Crystal; Space group; Case; Functional; Remark; Result; experimental value
Hf6AlBSb; No. 174; -; PET-OMat-S (machine-learned potential); -; frequency of the lowest Γ-point optical mode (negative values denote imaginary frequencies) 85.48 cm-1; -
AlVC2; P3m1; -; PET-OMAD-S (machine-learned potential); without LO-TO splitting; highest-frequency Γ mode without LO–TO splitting 729 cm-1; -
ZrCl3; No. 193; ε_biax = +1.6% in the (0001) plane; rev-vdW-DF2; -; mean atomic volume 27.3 Å3/atom; unstrained ZrCl3 (C2/m): volume = 40.84 Å³/atom (diffraction)
Ge8SSe3Te4; Pm; -; rev-vdW-DF2; -; me* 0.24 m0; -